Hf$_2$Ta$_3$WC$_6$ in P$\bar{3}$m1 / hybrid DFT (HSE06) / density of states within about 0.4 eV of the Fermi energy: 0.248 states/eV per atom
beta-tin Ge in I4$_1$/amd / DFT (PBEsol) / density of states within about 0.4 eV of the Fermi energy: 0.418 states/eV per atom / Γ-point frequency of the computational cell's topmost phonon branch: 205.9 cm⁻¹
Ir$_4$In$_4$AlB in C2/m / DFT-LDA / density of states within about 0.4 eV of the Fermi energy: 0.350 states/eV per atom
TaPdSi in Pnma / DFT-LDA / density of states within about 0.4 eV of the Fermi energy: 0.524 states/eV per atom
In$_3$Te$_2$ in C2/m / DFT (PBEsol) / density of states within about 0.4 eV of the Fermi energy: 0.345 states/eV per atom
ZrTi2CdIn2 in I4/mmm / DFT (r2SCAN) / density of states within about 0.4 eV of the Fermi energy: 0.824 states/eV per atom
Hf$_3$WO$_8$ in Immm, on the lattice of Ir3WO8 / vdW-DF2 / density of states within about 0.4 eV of the Fermi energy: 0.468 states/eV per atom
La$_6$CuAuGa$_4$ in I4/mmm / hybrid DFT (HSE06) / density of states within about 0.4 eV of the Fermi energy: 0.651 states/eV per atom / G$_{VRH}$: 26.54 GPa / VRH-averaged elastic modulus E: 68.65 GPa / Γ-point frequency of the computational cell's topmost phonon branch: 155.6 cm⁻¹ / ΔH$_{mix}$ relative to La$_3$AuGa$_2$ (P4/mmm) and La$_3$CuGa$_2$ (P4/mmm): 0.584 meV atom⁻¹ / Poisson's ratio (Voigt–Reuss–Hill average): 0.293
SnGe2Sb2Te6 in R3m / DFT-LDA / density of states within about 0.4 eV of the Fermi energy: 0.265 states/eV per atom
BaSrCuO2Se in I4/mmm, +0.5% biaxial strain in the (001) plane / MS0 / density of states within about 0.4 eV of the Fermi energy: 0.287 states/eV per atom
InTaSe$_4$ in P2/c / rev-vdW-DF2 / density of states within about 0.4 eV of the Fermi energy: 0.218 states/eV per atom
TiCu3 in P4/mmm / PBEsol+SOC (remark: doubtful) / density of states within about 0.4 eV of the Fermi energy: 1.343 states/eV per atom / maximum local spin moment: 0.507 μ_B / maximum magnitude of the site-projected orbital moment: 0.004 μ_B
VCr2Rh9 in P-3m1 / DFT (PBEsol) / density of states within about 0.4 eV of the Fermi energy: 0.928 states/eV per atom / spin polarisation of the electronic states near the Fermi level: 30.36 % / G$_{VRH}$: 178.5 GPa / VRH-averaged elastic modulus E: 440.9 GPa / c$_{11}$: 541.7 GPa / c$_{12}$: 160.3 GPa
Mg$_3$CuO$_4$ in Pm$\bar{3}$m / mBEEF / density of states within about 0.4 eV of the Fermi energy: 0.171 states/eV per atom
spinel MgV$_2$O$_4$ / MS-B86bl (remark: not the ground state) / density of states within about 0.4 eV of the Fermi energy: 0.494 states/eV per atom / spin polarisation of the electronic states near the Fermi level: 99.33 % / maximum local spin moment: 1.859 μ_B [expt.: ordered moment = 0.47 μB (for V, the component along c, at a low temperature, by neutron diffraction, on a single crystal)]
Sr3Ag2Cu2P4 in P-3m1 / optB88-vdW / density of states within about 0.4 eV of the Fermi energy: 0.387 states/eV per atom